DFT results

formula; space group; system; method; remark; result; lab value
orthorhombic CrMoO₄; #65; -; DFT (r2SCAN); -; volume 10.4 Å³ per atom; -
tetragonal Pb₃Ti₂O₇; #139; -; r2SCAN+rVV10; -; formation energy -2.32 eV per atom; -
orthorhombic Ti₃Zn₂Al₂; #65; -; DFT (r2SCAN); the magnetic order is undecided; "largest atomic moment 0.71 μB; magnetisation 0.00 T; size of the spin polarisation at Fermi level 0.00 %; lead of parallel spins over the best other order -4 meV per magnetic atom"; -
rhombohedral ScVO₃; #148; -; hybrid DFT (HSE06); -; volume 10.9 Å³ per atom; -
orthorhombic Ba₄FeNbO₈; #65; double counting: following, bands: pbesol, kelvin: 600; PBEsol+DMFT at 600 K, paramagnetic; -; "gap of the paramagnet by DMFT 2.0 eV; paramagnet's largest lasting local moment along one axis by DMFT 4.71 μB; largest instantaneous local moment along one axis by DMFT 4.73 μB"; -
tetragonal CuCd₂AlSe₄; #121; -; hybrid DFT (HSE06); -; calculated band gap 1.76 eV; -
hexagonal Ag₆ZnAl; #187; -; DFT (r2SCAN); -; "density 9.29 g/cm³; energy above competing phases 31 meV/atom; cohesive energy 2.81 eV/atom; states at Fermi level 0.29 per eV per atom"; -
tetragonal Th₂Pt₄P₃; #119; -; DFT (r2SCAN); -; volume 18.6 Å³ per atom; -
monoclinic KAg₂Te₂; #11; -; r2SCAN+rVV10; -; magnetic moment 0.00 μB per atom; -
tetragonal CoNi₄; #139; -; DFT (r2SCAN); -; magnetic moment 0.96 μB per atom; -
(11-1) monoclinic gallium vanadate surface; #13; -; DFT (r2SCAN); -; surface energy 0.71 J/m²; -
monoclinic WTeSe; #12; -; r2SCAN+rVV10; -; volume 23.9 Å³ per atom; -
cubic CaFe₃Ti₄O₁₂; #204; -; DFT (HSE06); -; band gap of the HSE06 run from which G0W0 starts 2.03 eV; -
(11-20) hexagonal Fe₃Al₂Ge surface; #194; -; DFT (r2SCAN); -; work function 3.88 eV; -
hexagonal Sc₃Ir₂In₃; #189; -; DFT (r2SCAN); -; formation energy -0.76 eV per atom; -
(001) tetragonal HgSnBi₂ surface; #123; -; r2SCAN+rVV10; -; surface energy 0.39 J/m²; -
monoclinic Ti₅Sn; #11; -; DFT (r2SCAN); -; volume 17.9 Å³ per atom; -
hexagonal Zr₂Fe₃Si; #194; -; r2SCAN+DMFT at 600 K with a fixed double counting; -; magnetic ions' share of the states at the poorer edge of the gap by DMFT, taken as 0 if there is no gap or a wide band sets it 0.00 %; -
rhombohedral SrLaTe₂; #166; -; the RPA on formation and cohesion (on r2SCAN's orbitals); -; formation energy by the RPA -1.79 eV per atom; -
orthorhombic SrMn₂F₆; #62; double counting: following, bands: pbesol, kelvin: 600; PBEsol+DMFT at 600 K; -; magnetic ions' share of the states at the poorer edge of the gap by DMFT, taken as 0 if there is no gap or a wide band sets it 67 %; -
orthorhombic Er₂Ni₂Al; #71; -; DFT (r2SCAN); 4f moments left out; magnetic moment 0.00 μB per atom; -
anti-Ruddlesden–Popper Ca4As2O; I4/mmm; -; a photovoltaic cell's simulation (drift-diffusion, with HSE06's gap and AMSET on r2SCAN's bands); -; "cell efficiency under the lamp 11.54 %; fill factor under the lamp 80 %; short-circuit current per watt under the lamp 158 mA/W; open-circuit voltage under the lamp 0.92 V"; -
monoclinic MnSn(PO₄)₂; #12; -; r2SCAN+U; -; volume 12.0 Å³ per atom; -
orthorhombic SrCo₂GeN; #63; -; DFT (r2SCAN); -; magnetic moment 0.00 μB per atom; -
(112) orthorhombic Hf₃Se surface; #63; -; DFT (r2SCAN); -; work function 3.88 eV; -
orthorhombic HfTaRe; #74; -; the RPA on the bulk modulus (on r2SCAN's orbitals); -; bulk modulus by the RPA 214 GPa; -
CaZnSn; P63mc; -; DFT (r2SCAN); -; volume 23.6 Å³ per atom; volume 23.86 Å³/atom (diffraction)
monoclinic Mg₂Si₂SbP₃; #5; -; DFT (r2SCAN); -; "shear modulus 33 GPa; Young's modulus 84 GPa"; -
CsBiO2; C2/c; -; DFT (r2SCAN); -; bulk modulus 23 GPa; -
half-Heusler VRuSb; -; -; DFT (r2SCAN); -; formation energy -0.32 eV per atom; -
hexagonal K₂NaAs; #194; -; hybrid DFT (HSE06); -; calculated least direct gap 0.80 eV; -
tetragonal Ga₂VO₄; #91; -; r2SCAN+U+rVV10; -; bulk modulus 207 GPa; -